DFT results

Compound, Symmetry, Case, Functional, Remark, Result, observed
FePt9Ga2, P4/mmm, -, r²SCAN, not the ground state, lattice constant a 3.902 Å; lattice constant c 11.71 Å, -
MnNi6In, "P4/mmm, No. 123", -, PBEsol+DMFT, -, largest long-lived d-shell local moment in the paramagnetic state 3.412 μB; highest instantaneous on-site magnetic moment of the d electrons 3.606 μB, -
Ir3RhIn4, "I4/mmm, No. 139", -, HSEsol, -, density of electronic states g(E) within roughly 0.4 eV on either side of the Fermi level 0.360 states/eV per atom, -
In5AlN5As, "P3m1, No. 156", -, M05, doubtful, calculated widest gap in the density of states around EF 0.759 eV; calculated energy separation between the highest filled and lowest empty states 0.759 eV, -
InGaSTe, "R3m, No. 160", "2D sheet, thickness 1 layer", r2SCAN+D3(BJ)-ATM+SOC, -, cleavage energy Ecl 0.23 J/m², -
La2NiSn4, "Amm2, No. 38", "(1 1 0) surface, slab thickness = 6.4 Å", PBEsol, -, electron work function 3.71 eV, -
CaAu2GeS2Se2, C2, -, DD-RSH-CAM, -, calculated widest gap in the density of states around EF 2.106 eV; calculated energy separation between the highest filled and lowest empty states 2.106 eV, -
NbNi3, "R-3m, No. 166", "(0001) surface, slab thickness = 6.4 Å", r²SCAN, -, density of electronic states g(E) within roughly 0.2 eV on either side of the Fermi level 0.640 states/eV per atom, -
A15 Mo3Ge, Pm-3n, "Zn substituting for Ge, 1 in 8", r²SCAN, -, lattice constant a 4.932 Å; average distance from the dopant site to its 12 nearest neighbors 2.753 Å; change in cell volume per atom -0.130 %, -
La5RuTe4, "I4/m, No. 87", -, PBEsol, -, atomic volume 31.7 Å³ per atom, -
tetragonal Sr2CoOsO6, -, "(1 0 0) surface, slab thickness = 8.2 Å", r²SCAN, -, electron work function 4.60 eV, -
ferroelectric LiTaO3, R3c, "Cu substituting for Li, 1 in 14", HSE03+SOC, -, calculated widest gap in the density of states around EF 2.822 eV; calculated energy separation between the highest filled and lowest empty states 2.822 eV, undoped LiTaO3 (R3c): band gap = 4.5 eV (UV absorption edge)